First-principles data

DFT (r2SCAN) predicts that monoclinic In2Mg2Te5 [C2] has an electronic dielectric permittivity εel (r2SCAN meta-GGA) of 6.95.
DFT (r2SCAN) gives orthorhombic NiSiTa [Pnma] a ρ_calc of 11.20 g cm⁻³, an E_compound − E_competing phases of -48 meV per atom, a cohesive energy of 6.44 eV atom⁻¹ and a density of states at the Fermi level of 0.53 per eV per atom.
r²SCAN+rVV10 predicts that tetragonal InLa2Te [P4/mmm] has a cell volume per atom of 30.8 Å^3/atom.
PBEsol, with HSE06's band energies gives tetragonal Al2MgTe4 [I-4] a weighted hole mobility μ(m*_DOS/me)^(3/2) of 87 cm²/(V s) and a μh ⊥ c (tetragonal, trigonal or hexagonal) of 50 cm²/(V s).
r²SCAN with independent particles and G0W0's gap, where absorption reaches 1 per μm gives chalcopyrite MgSiP2 [I-42d] (gap: G0W0, wavelength: 589, thickness: 500) (remark: 0.87 eV above the gap) a photon energy at which the absorption coefficient reaches 1 μm⁻¹ of 3.16 eV.
When O13Te6Zn (R-3) is measured, the volume is 14.03 Å³/atom (86 K, diffraction). DFT (r2SCAN) predicts that rhombohedral O13Te6Zn [R-3] has a cell volume per atom of 14.4 Å^3/atom.
a learned potential, harmonic, on a structure that the potential relaxed and DFT didn't predicts that orthorhombic AgInTi4 [Cmmm] (element: Ti) has a wavenumber of the lowest-lying q = 0 optical phonon computed with an ML potential (negative for an unstable mode) of 108 cm^-1, a highest zone-centre mode wavenumber from an ML force field neglecting LO/TO splitting of 298 cm^-1, a lowest vibrational wavenumber among modes that double the unit cell (machine-learned force field, negative when imaginary) of 68 cm^-1, a wavenumber of the largest imaginary mode from a machine-learned force field (written as negative, 0 if absent) of 0 cm^-1, a highest phonon wavenumber calculated with a machine-learning force field of 298 cm^-1 and an average vibrational frequency calculated with a machine-learned force field of 179 cm^-1.
hybrid DFT (HSE06) predicts that triclinic LiMoS2 [P-1] has a theoretical bandgap of 1.63 eV.
DFT (r2SCAN) predicts that monoclinic Na3Nb12O31 [Pm] has a cell volume per atom of 12.9 Å^3/atom.
r²SCAN+U gives monoclinic O8P2TiV [C2/m] a magnetic moment per atom of 0.00 μB per atom.
DFT (r2SCAN) predicts that trigonal In7Mg2 [P-31m] has a ρ_calc of 6.33 g cm⁻³, an E_compound − E_competing phases of 33 meV per atom, a cohesive energy of 2.29 eV atom⁻¹ and a density of states at the Fermi level of 0.41 per eV per atom.
r²SCAN+rVV10 predicts that monoclinic BiO4Te [Cc] has a rigidity modulus of 43 GPa and a Young's modulus of 112 GPa.
phonons alone in PBEsol, at 300 K gives monoclinic IrS5Y6 [C2/m] an electron mean free path at 300 K of 3.6 nm.
DFT (r2SCAN) gives tetragonal HgMgS4Zn2 [I-4] a cell volume per atom of 21.8 Å^3/atom.
AMSET without the carriers' screening of phonons (r²SCAN's bands fitted to HSE06's, with spin-orbit coupling) predicts that orthorhombic CaCd2S3 [Imm2] has a Fröhlich scattering fraction for holes in the impurity-free crystal at 600 K of 87 %, a thermoelectric power factor (PF) anisotropy ratio, best/worst axis, with hole doping optimized for the best axis (AMSET, T = 600 K) of 2.7, a (S²σ)_max for hole doping along the highest-PF axis (AMSET, T = 600 K) of 10.2 μW/(cm K²), a p-type conductivity at p = 10¹⁹ cm⁻³ and 600 K (AMSET) of 3 S/cm and a hole mobility at p = 10¹⁹ cm⁻³ and 600 K (AMSET) of 2 cm²/(V s).
DFT (r2SCAN) predicts that triclinic AlGa3O6 [P-1] has a r2SCAN phonon thermal conductivity in the a direction at 300 K from Boltzmann transport theory of 17.35 W m-1 K-1, a lattice thermal conductivity along the b axis at 300 K (BTE, r2SCAN) of 13.86 W m-1 K-1, a c-axis κ_lat at 300 K from first-principles Boltzmann transport (r²SCAN) of 16.81 W m-1 K-1, a r2SCAN BTE mean free path Λ50 at 50% thermal conductivity accumulation at 300 K of 100.6 nm, an isotropic average of the lattice thermal conductivity tensor at 300 K without isotopic disorder (phonon Boltzmann equation, r2SCAN meta-GGA) of 15.87 W m-1 K-1 and a four-phonon contribution to the total scattering rate of heat-carrying phonons at 300 K (BTE, r2SCAN) of 3.5 %.
an optimally tuned hybrid with spin-orbit coupling predicts that rhombohedral O9Sc4Sr3 [R32] has a theoretical bandgap of 5.87 eV.
DFT (r2SCAN) predicts that the (113) surface of MnFe5 [Amm2] has a specific surface energy of 1.98 J/m^2.
DFT (r2SCAN) gives NaCuZrS3 [Cmcm] a rigidity modulus of 19 GPa and a Young's modulus of 49 GPa.
DFT (r2SCAN) gives monoclinic Co2Er3Ge4 [C2/m] (remark: 4f moments left out) a largest site-resolved magnetic moment of 1.13 Bohr magnetons, a μ_0M_s of 0.00 T, an abs((N_↑ − N_↓)/(N_↑ + N_↓)) at EF of 0.00 % and a magnetic energy difference ΔE = E_other − EFM (lowest-energy other order) of -15 meV per magnetic atom.
r²SCAN+rVV10 gives tetragonal Al2HgS4 [I-4] a magnetic moment per atom of 0.00 μB per atom.
optB86b-vdW gives tetragonal BaN2Zr [P4/nmm] a ρ_calc of 5.89 g cm⁻³ and an E_compound − E_competing phases of -127 meV per atom.
DFT (r2SCAN) gives the (20-21) surface of Ti3GeC2 [P63/mmc] a specific surface energy of 2.15 J/m^2.
Measurements on Al5W (δ, hexagonal MoAl5-type) find a density of 5.71 g/cm³ (X-ray). DFT (r2SCAN) predicts that hexagonal Al5W [P6_322] has a ρ_calc of 5.84 g cm⁻³, an E_compound − E_competing phases of -25 meV per atom, a cohesive energy of 4.50 eV atom⁻¹ and a density of states at the Fermi level of 0.15 per eV per atom.